Calculated properties

Ba3 N6 Np2 in I4/mmm, No. 139 / DFT-r2SCAN / D(E_F): 0.40 per eV per atom
Mg5Ga6 in P63/mcm / DFT-r2SCAN / occupation n_4s per Ga atom: 1.4 / DOS-weighted average of E − E_F over occupied Ga 4s states: -5.99 eV / occupation n_4p per Ga atom: 2.7 / DOS-weighted average of E − E_F over occupied Ga 4p states: -3.21 eV
Ca3 Si7 Sr2 in P-62m, No. 189 / DFT-r2SCAN / partial DOS of Sr 4d states at E_F per eV and Sr atom: 0.25 / partial DOS of Ca 3d states at E_F per eV and Ca atom: 0.26 / partial DOS of Si 3p states at E_F per eV and Si atom: 0.15
Bi2 Ca1 Ga2 in R-3m, No. 166 / r²SCAN+rVV10 / calculated fundamental gap including spin–orbit effects: 0.00 eV
Na2 O3 Se1 in P2_1/c, No. 14 / DFT-r2SCAN / mean atomic volume: 14 A^3/atom [observed: volume 14.03 Å³/atom (293 K, diffraction)]
Sb2 Sc1 Zr1 in I4_1/amd, No. 141 / r²SCAN+rVV10 / Fermi-level DOS including spin-orbit effects: 0.48 per eV per atom
Cu1 Sc3 Sn3 in C2/m, No. 12 / DFT-r2SCAN / single-crystal elastic constant C11: 150 GPa / single-crystal elastic constant C12: 45.2 GPa / single-crystal elastic constant C13: 34.8 GPa / single-crystal elastic constant C22: 119 GPa / single-crystal elastic constant C23: 78.4 GPa / single-crystal elastic constant C33: 137 GPa
In1 O2 V1 in C2/m, No. 12 / r²SCAN+U / logarithmic derivative of the magnetic moment with respect to volume: 0.27 / hydrostatic bulk modulus: 135 GPa